Calculated properties

Within WC, the Zr4NiAg(101) surface (No. 124) (8.2 Å thick film) is found to have a density of states within about 0.2 eV of the Fermi level of 1.292 states/eV per atom. Within PBEsol+DMFT, RuNi5 (Pmmn) is found to have a largest lasting moment of a d shell in the paramagnet of 0.420 μB, a largest instantaneous moment of a d shell of 1.588 μB and a mass enhancement of the quasiparticles of 1.781. Within r2SCAN+SOC, a neutral Ag interstitial in Ba2MgAg3Zn4 (P-4m2) (30-atom cell, from the pure elements) (remark: doubtful: it includes the strain energy of another functional's geometry) is found to have a formation energy of 0.5 eV. Within mBEEF, ScZrS (No. 129) is found to have a density of states within about 0.4 eV of the Fermi level of 0.762 states/eV per atom. Within HSE, In3AsSb2 (No. 36) is found to have a calculated band gap of 0.0 eV. Neutral Zn on the Ga site (4-fold site) in ZnGa5O8 (No. 119) (supercell of 28 atoms) was studied in HSE03, where its density of states within about 0.4 eV of the Fermi level equals 0.040 states/eV per atom. Pt substituting for Ni in NiWO4 (P2/c) (1 in 4) was studied in r²SCAN (remark: doubtful: the moment doesn't fit the electron count, so bands are partly filled on this k-mesh), where its net spin moment of the cell equals 4.291 μB and its largest spin moment on one atom equals 1.643 μB. Within LDA, a Sn dopant on an Al site (site 1 of 3) in Ca2IrPt3Al4 (No. 21) (1 out of 12) is found to have a density of states within about 0.4 eV of the Fermi level of 0.423 states/eV per atom. A Sr dopant on a Mo site in MoP (No. 156) (1 out of 18) was studied in GGA-PBEsol, where its density of states within about 0.4 eV of the Fermi level equals 0.417 states/eV per atom. Within HISS, the ilmenite-type ZnSnO3(10-11) surface (No. 148) (8.7 Å thick film) is found to have a calculated band gap of 3.9 eV. When bulk ZnSnO3 (R-3) is measured, the optical gap is 3.7 eV (at an unstated temperature, by optical absorption). the LaRuSi2(010) surface (No. 11) (4.1 Å thick film) was studied in r²SCAN (remark: doubtful), where its density of states within about 0.2 eV of the Fermi level equals 0.555 states/eV per atom. Within rVV10, a Cu dopant on a Pt site in IrPtGe (No. 216) (1 out of 8) is found to have a density of states within about 0.4 eV of the Fermi level of 0.335 states/eV per atom. MnPtF6 (No. 148) was studied in r²SCAN (remark: not the ground state), where its net magnetic moment equals 0.6 μB per atom. the Hf3RhCo2(101) surface (No. 123) (11.9 Å thick film) was studied in GGA-PBEsol, where its surface energy equals 2.4 J/m². Within r²SCAN, neutral Au on the Ag site (site 1 of 7) in AuAg12Sn3 (No. 38) (32-atom supercell, elemental reference states) is found to have a formation energy of -0.1 eV. Within PET-OMat-S (machine-learned potential), the Y3RhPd2In2Sn(010) surface (No. 38) (13.2 Å thick film) is found to have a surface energy of 1.2 J/m².